Calculated properties

Compound; Symmetry; Case; Functional; Result; observed
FeCu2Ga; P4/mmm; -; DFT (LDA); bulk modulus B 191 GPa; -
Co-Ni-Cu compound CoNiCu; P3m1; -; MACE-MPA-0 (machine-learned potential); lowest q = 0 optical phonon frequency ν_opt (minus sign if imaginary) 105.2 cm-1; -
Sr2WTiO6; C2/m; -2.4% uniaxial strain along [100]; DFT-HSE06; "electronic density of states near the Fermi level (within about 0.2 eV) 0.240 states/eV per atom; strain energy per atom 5.454 meV atom⁻¹; stress along the uniaxial loading direction (positive for tension) -5.998 GPa"; -
ilmenite-type zinc metatitanate; -; -1% uniaxial strain along [0001]; DFT-r2SCAN; mean atomic volume 10.3 Å3/atom; -
monoclinic Gd2O3; C2/m; -; DFT-r2SCAN; calculated band gap 3.95 eV; optical gap = 5.1 eV (roughly, at an unstated temperature, by electron energy-loss spectroscopy, on a thinned polycrystal)
silver cadmium aluminum selenide (AgCd2AlSe4); Cm; -; DFT-HSE06; mean atomic volume 27.0 Å3/atom; -
WCrSi4C6; P3m1; -; DFT-r2SCAN; ΔH_f 0.01 eV/atom; -
C7H7NO3S; P-1; at 4 GPa; PET-MAD-S 1.6+D3(BJ) (machine-learned potential); lowest q = 0 optical phonon frequency ν_opt (minus sign if imaginary) 76.89 cm-1; -